Calculated properties

Within MACE-MPA-0 (machine-learned potential), Ta3MoGa2C2 (P3m1) (remark: without LO-TO splitting) is found to have a highest Γ-point phonon frequency of 538 cm⁻¹. RuY (P6_3/mmc, no. 194) was studied in MACE-MPA-0 (machine-learned potential), where its volume equals 23.7 A^3/atom. Zr2Se (P6_3/mmc, no. 194) (+0.5% equibiaxial strain in (11-20)) was studied in PET-MAD-S 1.6 (machine-learned potential), where its strain energy E_s equals 0.545 meV atom⁻¹ and its average of the two in-plane principal stresses (tension taken as positive) equals 0.781 GPa. Within r2SCAN meta-GGA, Li3UO4 (I4/mmm) (remark: without LO-TO splitting) is found to have a highest Γ-point phonon frequency of 602 cm⁻¹. Within vdW-DF3-opt1, HgCd2MgTe4 (P2/m, no. 10) (remark: doubtful: it includes the strain energy of another functional's geometry) is found to have an E_form of -0.33 eV/atom. Within Stillinger-Weber (force field), 2H-ZnS (under +6.75% shear between [0001] and [11-20]) is found to have a strain energy E_s of 6.619 meV atom⁻¹ and a shear stress σ_s of 1.775 GPa. Sn2GeSSe5 (P3m1, no. 156) (under +1.8% shear between [11-20] and [1-100]) was studied in r2SCAN+D3(BJ), where its strain energy E_s equals 0.942 meV atom⁻¹ and its shear stress σ_s equals 0.682 GPa. ZnLa2Ge (Fm-3m, no. 225) was studied in HISS+SOC, where its volume equals 26.4 A^3/atom. MgCsRbBr3Cl (Imm2, no. 44) was studied in GGA-PBEsol, where its S-wave velocity of the polycrystalline material equals 1.492 km/s and its Debye temperature Θ_D from the average sound velocity equals 154.8 K. ZnCdTe2 (P3m1, no. 156) was studied in r2SCAN+rVV10 (remark: without LO-TO splitting), where its highest Γ-point phonon frequency equals 193 cm⁻¹. rock-salt CaTe (-1.2% equibiaxial strain in (001)) was studied in GLLB-SC, where its calculated smallest direct gap equals 3.933 eV. B1 LiF (+1.6% equibiaxial strain in (110)) was studied in PET-OMat-S (machine-learned potential), where its volume equals 8.6 A^3/atom. In the lab, unstrained LiF (Fm-3m) shows a volume of 8.17 Å³/atom (diffraction).